Calculated properties

Within r²SCAN+U, Rb2Cu3O4 [C2/m] is found to have an atomic volume of 17.1 A^3/atom.
Within r²SCAN+rVV10, AcSc11Te12 [P-31m, no. 162] (spin-paired calculation) is found to have an atomic volume of 26.6 A^3/atom.
Within r²SCAN, Ca4Al6O13 [I-43m] is found to have an atomic volume of 14.8 A^3/atom. Measurements on Ca4Al6O13 (I-43m) find a volume of 15.12 Å³/atom (diffraction).
Within r²SCAN+U, KAg23YNi7F48 [P-1, no. 2] is found to have an atomic volume of 13.8 A^3/atom.
In4TiSe4S4 [R3m, no. 160] was studied in r²SCAN+rVV10, where its atomic volume equals 23.6 A^3/atom.
K2TaNbO4 [Pmma, no. 51] was studied in r²SCAN+rVV10, where its atomic volume equals 12.5 A^3/atom.
Within r²SCAN, TaWS [P4/nmm, no. 129] is found to have an atomic volume of 17.1 A^3/atom.
Ag8Cu8Al16GeS31 [Cm, no. 8] was studied in r²SCANh, where its atomic volume equals 19.8 A^3/atom.
Within r²SCAN, LiMgRhSn [F-43m, no. 216] is found to have an atomic volume of 16.2 A^3/atom.
TbPt2Sn [P63/mmc] was studied in r²SCAN, where its atomic volume equals 20.2 A^3/atom.
Within r²SCAN, Zn(OH)Cl [Pbca] is found to have an atomic volume of 13.6 A^3/atom.
Within r²SCAN, HfPd2Cu [I4/mmm, no. 139] is found to have an atomic volume of 15.2 A^3/atom.
Within r²SCAN, PbTiI6 [P-3m1] is found to have an atomic volume of 49.4 A^3/atom.
Within r²SCAN, NaBaZrSbO6 [R3, no. 146] is found to have an atomic volume of 13.5 A^3/atom.
Within r²SCAN, Ti3Nb2Ru2 [R-3m] is found to have an atomic volume of 15.7 A^3/atom.
NaCu6Rh9O18 [P31m, no. 157] was studied in r²SCAN, where its atomic volume equals 12.2 A^3/atom.